Calculated properties

When Co$_2$B [I4/mcm] is calculated with revTPSS, the average volume per atom is 8 A^3/atom. Experiment gives it a volume of 8.85 Å³/atom (diffraction).
We ran r²SCAN+rVV10 on rock-salt LiBr [Fm$\bar{3}$m] and found that its average volume per atom is 20 A^3/atom. Experimentally, it has a volume of 20.81 Å³/atom (diffraction).